DFT-PBEsol run on anatase-type zirconium dioxide, -3% biaxial strain in the (110) plane (remark: doubtful) finished: hole conductivity effective mass (directional harmonic mean) = 1.676 m_e
DFT-PBE run on ScInSi2O7 (C2) finished: computed band gap Eg = 3.65 eV
GLLB-SC run on trigonal indium gallium nitride (InGaN2) (P3m1, no. 156), +4.5% biaxial strain in the (0001) plane finished: computed Eg (direct) = 0.875 eV; vs experimental value: In0.5Ga0.5N (alloy, wurtzite, P63mc): band gap 1.75 eV (film, 295 K, optical absorption)
PBE0@PBE run on trigonal In2GaBN4 (P3m1, no. 156) finished: computed Eg (direct) = 1.730 eV
DFT-PBE run on tetragonal scandium indium nitride (ScInN2) (P4/mmm, no. 123), +1.5% uniaxial strain along [001], other dimensions held (remark: doubtful: the gap is so narrow that the bands may be inverted) finished: electron effective mass m* = 0.08 m_e
MACE-MPA-0 (machine-learned potential) run on tetragonal Pt2GeSi (P4/mmm, no. 123) finished: single-crystal elastic constant C11 = 120.2 GPa, single-crystal elastic constant C12 = 142.9 GPa, single-crystal elastic constant C13 = 115.0 GPa, single-crystal elastic constant C33 = 147.6 GPa, single-crystal elastic constant C44 = -23.55 GPa
DFT (LDA) run on Sn2PtS5Se (P3m1), +1% uniaxial strain along [0001] finished: electron effective mass m* = 0.36 m_e
HSE06@PBE run on 2H-tungsten diselenide, -0.75% biaxial strain in the (0001) plane finished: computed Eg (direct) = 2.291 eV; vs experimental value: WSe2 (P63/mmc): smallest direct gap 1.69 eV (as the energy of the A exciton, extrapolated to 0 K, by reflectance contrast spectroscopy, on a flake 20 nm thick)
SevenNet-0 (machine-learned potential) run on orthorhombic tungsten titanium silicide (WTiSi2) (Pmc21, no. 26) finished: formation energy from the elements = -0.55 eV atom⁻¹
MACE-MPA-0 (machine-learned potential) run on CsBa2PI2 (P-6m2), +3.38% shear strain between [0001] and [11-20] finished: lowest optical phonon frequency at Γ (imaginary shown as negative) = 26.12 1/cm
DFT-PBEsol run on silver finished: B0 = 119 GPa; vs experimental value: bulk modulus 103.6 GPa
HSEsol run on triclinic Al2Ga4P3As3 (P1, no. 1) finished: computed Eg (direct) = 2.182 eV
DFT (LDA) run on β-silicon nitride (remark: doubtful: it includes the strain energy of another functional's geometry) finished: formation energy from the elements = -1.48 eV atom⁻¹; vs experimental value: formation enthalpy -828 kJ/mol (powder, 298.15 K, fluorine combustion calorimetry)
PET-OMAD-S (machine-learned potential) run on monoclinic AgCu5Sn2 intermetallic (Pm, no. 6) finished: isotropic shear modulus μ (Hill approximation) = 38.23 GPa, polycrystalline Young's modulus (Hill) = 102.7 GPa
MACE-MPA-0 (machine-learned potential) run on delafossite PdCrO2, +2.4% shear strain between [0001] and [1-100] (remark: not the ground state) finished: strain energy = 0.705 meV atom⁻¹, τ = 0.801 GPa
PW91 run on Al7N2P3As2 (Imm2) (remark: doubtful) finished: hole conductivity effective mass (directional harmonic mean) = 0.363 m_e
optB88-vdW run on trigonal TiVS2Se2 (P3m1, no. 156) finished: density of electronic states g(E) within roughly 0.4 eV on either side of the Fermi level = 0.443 states/eV per atom, spin polarization ratio near the Fermi energy = -10.88 %, largest atomic spin magnetic moment = 0.925 Bohr magnetons
DFT-PBEsol run on orthorhombic Al4P2BiSb (Pmm2, no. 25), +2.4% uniaxial strain along [010] finished: lowest optical phonon frequency at Γ (imaginary shown as negative) = 44.76 1/cm
GFN1-xTB (tight binding) run on triclinic InGa3Al2P2As4 (P1, no. 1), P1 order with 36% unlike pairs finished: total energy with respect to the P1 configuration with 50% unlike-atom pairs = 2.945 meV atom⁻¹
DFT-PBE run on CrNbTe4, sheet, +4% biaxial strain in its plane (remark: doubtful) finished: strain energy = 20.02 meV atom⁻¹
PET-OMat-S (machine-learned potential) run on tetragonal CdSnO2Se (P4/mmm, no. 123) finished: isotropic shear modulus μ (Hill approximation) = 41.43 GPa, polycrystalline Young's modulus (Hill) = 106.1 GPa, single-crystal elastic constant C11 = 263.6 GPa, single-crystal elastic constant C12 = 65.21 GPa, single-crystal elastic constant C13 = 26.80 GPa, single-crystal elastic constant C33 = 83.56 GPa
PET-OMat-S (machine-learned potential) run on tetragonal lead manganese copper oxide (Pb2MnCuO4) (P4/mmm, no. 123) finished: highest Γ-point phonon frequency of the simulation cell = 619.3 1/cm
DFT (LDA) run on tetragonal GeSi4C5 (I-4m2, no. 119), +1.6% biaxial strain in the (001) plane finished: strain energy = 6.892 meV atom⁻¹, mean biaxial stress (tension positive) = 6.505 GPa
EAM (force field) run on trigonal Co2CuAg intermetallic (P3m1, no. 156) finished: lowest optical phonon frequency at Γ (imaginary shown as negative) = 60.80 1/cm